{"compound": "InAl2Sb3", "space_group": "Imm2", "method": "PBE", "ρ [g/cm3]": 4.611, "avg. NN distance rNN [Å]": 2.718, "unit-cell edge length a [Å]": 4.495, "cell parameter along the b axis [Å]": 13.47, "lattice parameter c [Å]": 6.354, "mean distance d_avg of the 4 nearest atoms from the Sb site [Å]": 2.753}
{"compound": "K5LiF6", "space_group": "No. 164", "method": "PBEsol", "calculated VBM–CBM gap [eV]": 5.81}
{"compound": "HZO (HfZrO4)", "space_group": "No. 115", "system": "biaxially strained by -1% in the (001) plane", "method": "SevenNet-0+D3(BJ) (machine-learned potential)", "strain-induced change in total energy [meV atom⁻¹]": 3.701, "mean in-plane stress (negative in compression) [GPa]": -5.283}
{"compound": "In4TeSe2S", "space_group": "No. 156", "system": "P3m1 configuration, 12% heteroatomic pairs", "method": "PET-OMat-S+D3(BJ) (machine-learned potential)", "volume per atom [Å^3/atom]": 30.1}
{"compound": "smithsonite (ZnCO3)", "space_group": "R-3c", "system": "+1.5% biaxial strain in the (0001) plane, other dimensions held", "method": "PBEsol", "effective mass of electrons [m0]": 0.64}
{"compound": "MnFeGe4", "space_group": "No. 97", "method": "PBEsol", "magnetic moment per atom [Bohr magnetons per atom]": 0.41}
{"compound": "CrWN2", "space_group": "No. 25", "method": "PBEsol", "remark": "doubtful", "density of states N(E) averaged over approximately EF ± 0.2 eV [states/eV per atom]": 0.612, "⟨vF⟩ [10⁵ m/s]": 3.428}
{"compound": "LiAuS2", "space_group": "No. 15", "method": "SevenNet-0 (machine-learned potential)", "formation energy per atom [eV atom⁻¹]": -0.43}
{"compound": "Mg2Cd4SeTe5", "space_group": "No. 25", "method": "PET-MAD-S 1.6 (machine-learned potential)", "formation energy per atom [eV atom⁻¹]": -0.78}
{"compound": "BaAlSiH", "space_group": "No. 156", "system": "biaxially strained by -0.8% in the (0001) plane", "method": "PBEsol", "remark": "without LO-TO splitting", "highest phonon wavenumber at q = 0 (without LO–TO splitting) [cm^-1]": 1237}
{"compound": "WTiSe3Te", "space_group": "No. 156", "method": "rev-vdW-DF2", "formation energy per atom [eV atom⁻¹]": -0.65}
{"compound": "strontium disilicide (SrSi2)", "space_group": "No. 213", "system": "biaxially strained by -3% in the (111) plane", "method": "PET-OMat-S (machine-learned potential)", "volume per atom [Å^3/atom]": 22.6, "measured": "unstrained SrSi2 (P4132): volume 23.26 Å³/atom (diffraction)"}
{"compound": "RuIr3Si8", "space_group": "No. 12", "system": "at the lattice parameters of RuCo3Si8", "method": "PBEsol", "avg. NN distance rNN [Å]": 2.320, "mean distance d_avg of the 8 nearest atoms from the Ir site [Å]": 2.343}
{"compound": "Re3Co3Pt2", "space_group": "No. 187", "method": "PET-OMat-S (machine-learned potential)", "formation energy per atom [eV atom⁻¹]": -0.02}
{"compound": "Al2PAs", "space_group": "No. 160", "method": "PBEsol", "volume per atom [Å^3/atom]": 21.7}
{"compound": "monoclinic zirconia", "space_group": "No. 14", "method": "PET-OMAD-S (machine-learned potential)", "bulk modulus B0 [GPa]": 158, "measured": "bulk modulus 187 GPa (single crystal, average of single-crystal elastic constants from Brillouin scattering)"}